First-principles data

Ti6IrBi (space group Pm-3), (001) biaxial strain, ε = +1.5%
functional: r2SCAN-L
near-Fermi-level density of states (DOS, window half-width ≈ 0.2 eV): 1.102 states/eV per atom

VRh3 (space group R-3m)
functional: HISS
near-Fermi-level density of states (DOS, window half-width ≈ 0.4 eV): 0.390 states/eV per atom

CaZrBi2 (space group C2/m)
functional: LDA
near-Fermi-level density of states (DOS, window half-width ≈ 0.4 eV): 0.362 states/eV per atom

CaPdGa2Si (space group I4mm)
functional: r2SCAN
wavenumber of the lowest-lying optical phonon at the Brillouin zone centre (negative if imaginary): 120.7 1/cm

Zr2NiAg (space group Fm-3m)
functional: HSE06
near-Fermi-level density of states (DOS, window half-width ≈ 0.2 eV): 1.064 states/eV per atom
Fermi velocity averaged over the Fermi surface: 3.674 10⁵ m/s

Sn3Si4C3 (space group R3m), +3% biaxial strain in the (0001) plane
functional: PET-OMat-S (machine-learned potential)
wavenumber of the lowest-lying optical phonon at the Brillouin zone centre (negative if imaginary): 59.38 1/cm

Hg2Mg4SeTe5 (space group P3m1)
functional: r2SCAN
remark: without LO-TO splitting
highest optical phonon frequency at Γ: 300 1/cm

AgLiCdO2 (space group P3m1)
functional: MS-PBEl
formation energy from the elements: -0.74 eV atom⁻¹

La3SnO (space group Pm-3m)
functional: BEEF-vdW
volume: 26.4 Å3/atom

TeSe2 (space group C2/m), (100) biaxial strain, ε = -1.5%
functional: rev-vdW-DF2
volume: 31.4 Å3/atom

CsH2N (space group Cm), (100) biaxial strain, ε = +1%
functional: PBEsol
remark: without LO-TO splitting
highest optical phonon frequency at Γ: 3360 1/cm

TiGe3Te8 (space group P2)
functional: PBEsol
near-Fermi-level density of states (DOS, window half-width ≈ 0.4 eV): 0.513 states/eV per atom
G_VRH: 11.34 GPa
Young's modulus (Voigt–Reuss–Hill average): 31.19 GPa
highest zone-center phonon frequency of the computed cell: 236.8 1/cm
Poisson's ratio (Hill): 0.376
polycrystalline longitudinal sound velocity: 3.008 km s⁻¹

Al5Si (space group P-62m)
functional: PBEsol
intrinsic resistivity at 300 K: 6.0 μΩ·cm

TiIn3 (space group I4/mmm)
functional: AM05
calculated bandgap: 0.00 eV

CsCl-type PdAl, [110], [001] shear strain component = +1.12%
functional: PBEsol
wavenumber of the lowest-lying optical phonon at the Brillouin zone centre (negative if imaginary): 230.5 1/cm

Ir2TiAl4 (space group R-3m)
functional: HSE06
near-Fermi-level density of states (DOS, window half-width ≈ 0.2 eV): 0.231 states/eV per atom

rock-salt ScSe (space group Fm-3m), -2% biaxial strain in the (001) plane
functional: r2SCAN
volume: 19.6 Å3/atom
observed: unstrained ScSe (Fm-3m): volume 20.09 Å³/atom (diffraction)

ordered Ta0.5Nb0.5Al3 (space group P4/mmm)
functional: r2SCAN
volume: 16.6 Å3/atom

Zn2C (space group P-3m1)
functional: HSE06
near-Fermi-level density of states (DOS, window half-width ≈ 0.2 eV): 0.226 states/eV per atom
Fermi velocity averaged over the Fermi surface: 7.580 10⁵ m/s

ordered Hg0.5Zn0.5S (space group R3m)
functional: MS-B86bl
remark: doubtful: the cell isn't fully relaxed
formation energy from the elements: -0.35 eV atom⁻¹

SrCaCdAsSb (space group Cmc2_1)
functional: r2SCAN
reciprocal of the direction-averaged inverse hole effective mass: 0.313 m₀
highest zone-center phonon frequency of the computed cell: 216.7 1/cm

InSe (space group C2/m), +0.75% biaxial strain in the (100) plane
functional: rVV10
remark: doubtful: it relaxed to a cell whose proportions differ from the given one's by over 8%
wavenumber of the lowest-lying optical phonon at the Brillouin zone centre (negative if imaginary): 51.24 1/cm

CaFe2Si2 (space group I4/mmm), +1% uniaxial strain along [100]
functional: r2SCAN
net magnetic moment μ: 0.81 μ_B/atom

Ga3PO7 (space group R3m)
functional: HSE06+BSE
n_BSE(589 nm): 1.812